PBEsol predicts that rocksalt InN has a V/N of 12.5 Å³/atom. Experiment gives InN (P63mc) a volume of 15.39 Å³/atom (diffraction).
HSE06 predicts that Na2YAuF6 (Fm-3m) has a calculated E$_{gap}$ of 2.50 eV.